Calculated properties

| crystal | space group | case | functional | remark | result | lab value |
|---|---|---|---|---|---|---|
| trigonal PdAuSn2(11-20) slab | P-3m1 | film thickness 6.4 Å | PBEsol | doubtful: it includes the strain energy of another functional's geometry | surface energy per unit area 0.9 J m⁻² | - |
| TaSnS4 | P2/m | - | PET-OMat-S (machine-learned potential) | doubtful: it includes the strain energy of another functional's geometry | formation energy per atom -0.7 eV per atom | - |
| 4H-tin disulfide | - | 2D sheet, N = 4 layers | LDA | - | computed smallest valence-to-conduction band gap at the same k-point 1.347 eV | bulk SnS2 (P-3m1): smallest direct gap 2.88 eV (optical measurement) |
| SiH | P-3m1 | sheet, 1 layer | LDA | - | formation energy per atom 0.0 eV per atom | - |
| tetragonal CdAs2 (cadmium diarsenide) | I4122 | neutral H interstitial defect (H_i), periodic cell with 24 atoms | r2SCAN | - | maximum atomic displacement in the host lattice 0.558 angstrom | - |
| VSe2 (vanadium diselenide) | - | Br at the Se position (Br_Se) in a sheet, doped with 4.17% bromine | PBE | - | vertical height h between the lowest and highest atoms 3.233 angstrom; ⟨d⟩ from the doped site to its 3 NNs 2.661 angstrom; ΔA_atom/A_atom 0.672 % | - |
| zincblende boron phosphide(110) slab | - | film thickness 6.4 Å | HSE06@PBE | - | computed electronic band gap 1.4 eV | bulk BP (adamantine, F-43m): band gap 2.0 eV (300 K) |
| monoclinic Li3Cl2Br | C2/m | S at the Br position (S_Br), 1 of 5 replaced | PBEsol | doubtful: it relaxed to a cell whose proportions differ from the given one's by over 8% | total magnetization of the cell 1 Bohr magnetons; maximum local spin moment 0.370 Bohr magnetons | - |
| CsCl-type CsI | Pm-3m | (110) surface, 15.9 Å film | PBE | - | ionization energy 4.9 eV | CsI (Pm-3m): ionisation energy 6.4 eV (photoemission threshold) |
| monoclinic Bi3SbTe6 | Cm | 2D sheet, 1-layer | LDA | - | computed smallest valence-to-conduction band gap at the same k-point 1.098 eV | - |
| CsCl-type SrCd | - | - | PBEsol+SOC | - | density of states N(E) averaged over approximately E_F ± 0.4 eV 0.736 states/eV per atom | - |
| trigonal Cd3S2Se(11-20) slab | P3m1 | film thickness 4.3 Å | PBE | - | ionization energy 5.9 eV | - |
| hexagonal WMo3Te8 | P-6m2 | neutral W-on-Mo antisite (W_Mo) (site 2 of 2), periodic cell with 36 atoms | HSE06@PBE | - | computed largest gap near E_F 1.114 eV; computed gap between the highest occupied and lowest unoccupied levels 1.114 eV | - |
| tetragonal platinum(II) sulfide | - | neutral S vacancy (V_S), in-plane strain: -0.75% biaxial, plane: (001), cell size: 32 atoms, μ_S at the S-rich limit | PET-MAD-S 1.6 (machine-learned potential) | - | formation energy 4.4 eV | - |
| MgO | Fm-3m | (110) surface, 13.4 Å film | PBE0@PBE | - | ionization energy 6.4 eV | MgO (Fm-3m): ionisation energy 6.7 eV (MIES) |
| rhombohedral Al4P3As(11-20) slab | R3m | film thickness 5.9 Å | HSE06+D3(BJ) | - | computed electronic band gap 1.0 eV | - |